hexagonal Fe₃Sn (space group P6₃/mmc, hexagonal), (0001) facet, 8.5 Å film by GGA-PBEsol -> density of states within about 0.2 eV of the Fermi energy 0.747 states/eV per atom, spin polarization near EF -29.55 %, largest atomic spin magnetic moment 2.368 μ_B
SiGe (space group Pm) by GFN1-xTB (tight binding) -> cell volume per atom 23.1 Å3/atom
tetragonal ScVSi₂S₂ (space group P4mm, tetragonal), Cr at the vanadium position, 1 in 4 by GGA-PBEsol (remark: doubtful: it includes the strain energy of another functional's geometry) -> substitution energy 1.21 eV
rhombohedral Li₂RhPtGa₄ (space group R3̄m, rhombohedral), (101̄0) facet, 3.8 Å film by GGA-PBE -> workfunction 3.65 eV
ZrTiO4 (space group I-4m2), (100) surface, 5.8 Å film by DFT-LDA -> ionization potential 6.92 eV
TiMoTe4 (space group Pmn21), sheet, 2 layers by DFT-LDA -> density of states within about 0.2 eV of the Fermi energy 0.662 states/eV per atom
rhombohedral WS₂, isolated sheet, 4 layers by DFT-LDA (remark: doubtful) -> ionization potential 4.85 eV; vs measured: WS2 (R3m): ionisation energy = 5.74 eV (film, 1 layer)
monoclinic Ga₂AlAs₃ (space group P2₁, monoclinic), neutral Ga antisite on the Al site, 24-atom cell by r²SCAN -> average outward breathing displacement of the defect's nearest neighbours 0.003 Å, largest host-atom relaxation distance 0.005 Å
NbW2S6 (space group Cm) by PBE+D3(BJ) -> heat of formation -1.02 eV atom⁻¹
orthorhombic TiO₂ (space group Pnma, orthorhombic), (010) facet, 3.7 Å film by RPBE+U -> ionization potential 7.66 eV; vs measured: TiO2 (phase not stated): ionisation energy = 7.3 eV
triclinic Ga₂ScAlO₆ (space group P1, triclinic) by GGA-PBEsol -> density 4.733 g/cm^3, average nearest-neighbor distance 1.856 Å, lattice parameter along the a axis 6.159 Å, lattice parameter b 6.330 Å, c-axis length 6.651 Å, average distance d_avg from Al to the 4 nearest atoms 1.840 Å
monoclinic AlNbAs₂Br₂ (space group Pm, monoclinic) by PBE+D3(BJ) -> heat of formation -0.44 eV atom⁻¹
wurtzite CdSe (space group P6₃mc, hexagonal), (101̄0) facet, 14.9 Å film by GGA-PBEsol -> E_vac − E_CBM 4.67 eV; vs measured: CdSe (hexagonal, P63mc): electron affinity = 4.95 eV
GeBiSbSe₄, neutral Bi antisite on the Sb site in a sheet, 28-atom cell by rev-vdW-DF2 -> vertical height h between the lowest and highest atoms 10.65 Å, average outward breathing displacement of the defect's nearest neighbours 0.051 Å, largest host-atom relaxation distance 0.078 Å
cubic K₃Li (space group Fm3̄m, cubic) by GGA-PBEsol -> cell volume per atom 55.1 Å3/atom
cubic PdSe₂ (space group Pa3̄, cubic), Bi at the Se position, 1 in 16 by GGA-PBE -> density of states within about 0.4 eV of the Fermi energy 0.552 states/eV per atom